DFT results

At the DFT-r2SCAN level, trigonal AlB5N4P2 (P3m1, no. 156) shows a hole mass (harmonic mean over directions) of 0.455 m_e.
At the DFT-PBE level, monoclinic TaNbC2 (Cm, no. 8) shows a shortest distance from C to its first shell of neighbours of 2.224 Å and a longest distance from C to its first shell of neighbours of 2.258 Å.
According to DFT-PBEsol, orthorhombic WMoMnB2 (Cmmm, no. 65) ((001) in-plane biaxial strain of -0.75%) has a net moment of 0.40 μB per atom.
According to DFT-PBE, CeAgCuGe2 (I-4m2) (+1% biaxial strain in the (001) plane) has a volume of 19.5 Å³ per atom.
At the revPBE level, Ta5MoC3N3 (P3m1) (+2% uniaxial strain along [11-20], other dimensions held) shows a density of states within about 0.4 eV of the Fermi level of 0.365 states/eV per atom.
According to SevenNet-l3i5 (machine-learned potential), CaCuOTe (Pmmm) (remark: without LO-TO splitting) has a top optical phonon of 520 cm⁻¹.
According to MACE-MPA-0 (machine-learned potential), tetragonal TiSiGeNbO8 (I-4m2, no. 119) has a volume of 10.9 Å³ per atom.
At the MACE-MPA-0+D3(BJ) (machine-learned potential) level, orthorhombic Cu3NbTe2S2 (Cmm2, no. 35) (remark: without LO-TO splitting) shows a top optical phonon of 398 cm⁻¹.
According to vdW-DF, LaAgAu (P-6m2) has a density of states within about 0.2 eV of the Fermi level of 0.851 states/eV per atom and a mean Fermi velocity of 4.266 10⁵ m/s.
At the DFT-PBEsol level, rhombohedral Sc3In2N5 (R-3m, no. 166) (at 2 gigapascals) shows a lattice constant a of 3.224 Å, a lattice constant c of 38.77 Å, a density of 6.204 g/cm³, a mean distance to the nearest neighbour of 2.248 Å, a shortest distance from Sc to its first shell of neighbours of 2.228 Å and a longest distance from Sc to its first shell of neighbours of 2.259 Å.
According to HSE06+D3(BJ)-ATM, tetragonal Ga2PN (P-4m2, no. 115) (at 4 gigapascals) has a theoretical band gap of 0.35 eV.
According to r2SCAN+D3(BJ), LaYAl2O6 (R32) (+3.6% uniaxial strain along [11-20], other dimensions held) (remark: doubtful: the cells may differ in a second way, such as a distortion that only some of them made, so their differences needn't come from the stated change) has a theoretical band gap of 4.82 eV.
At the DFT (LDA) level, Co4PtGe (P-6m2) (remark: doubtful: it includes the strain energy of another functional's geometry) shows an energy of formation of 0.01 eV per atom.
According to DFT-PBEsol, tetragonal Zr3HfO8 (P-4m2, no. 115) ((110) in-plane biaxial strain of +3%) has a volume of 11.5 Å³ per atom.
According to DFT-r2SCAN, CrVO4-type PVO4 (-3.6% [100] uniaxial strain) (remark: not the ground state) has a largest spin moment on one atom of 1.888 μB. Experiment gives PVO4 (Cmcm) an ordered moment of 0.8 μB (for V, at 2 K, by neutron diffraction, on a powder).
At the SevenNet-l3i5 (machine-learned potential) level, monoclinic ScCu3In2O6 (C2/m, no. 12) (uniaxial [010] strain of +1.5%, laterally clamped) shows an energy relative to the unstrained cell of 1.490 meV/atom and a uniaxial stress, positive in tension of 2.269 GPa.